Within GGA-PBEsol, Ti3VO6 in R3, #146 is found to have a mean atomic volume of 10.0 A^3/atom.

In2S3 in R-3c, #167 (+4.5% shear strain between [0001] and [1-100]) was studied in DFT-LDA (remark: without LO-TO splitting), where its highest-frequency Γ mode without LO–TO splitting equals 354 1/cm. As measured, unstrained In2S3 (beta, I41/amd) has a highest zone-centre phonon of 368 cm⁻¹ (300 K, Raman).

Within GGA-PBEsol, MgScAgNi in F-43m, #216 is found to have a Θ_D (elastic) of 314.1 K.

WH in P6_3/mmc, #194 (-4.5% biaxial strain in the (0001) plane) was studied in HISS+SOC, where its DOS within ~0.2 eV of E_F equals 0.295 states/eV per atom, its mean carrier speed at the Fermi energy equals 4.734 10⁵ m/s, its E_strained − E_unstrained equals 80.72 meV per atom and its mean in-plane stress σ_∥ (positive = tensile) equals -35.27 GPa.

TiTaWMo in Pmmm was studied in GGA-PBEsol, where its Poisson's ratio ν_H in the Hill approximation equals 0.387, its polycrystalline longitudinal elastic wave velocity v_l equals 4.732 km/s, its v_t (polycrystal) equals 2.033 km/s and its Θ_D (elastic) equals 271.6 K.

cubic HfO2 in Fm-3m was studied in TASK, where its theoretical direct gap E_g,dir equals 5.258 eV. As measured, HfO2 (monoclinic, P21/c) has a smallest direct gap of 5.61 eV (powder, 300 K, diffuse reflectance).

BaSr2CaSe4 in P2/m, #10 was studied in r²SCAN (remark: doubtful), where its electron band mass equals 0.41 m0.

SrZn2In in F-43m was studied in GGA-PBEsol, where its DOS within ~0.2 eV of E_F equals 0.346 states/eV per atom, its stiffness matrix element C11 equals 55.41 GPa, its stiffness matrix element C12 equals 35.27 GPa, its stiffness matrix element C44 equals -7.23 GPa, its direction-averaged Drude plasma frequency equals 6.322 eV and its orientationally averaged ρλ figure of merit equals 12.64 10⁻¹⁶ Ω m².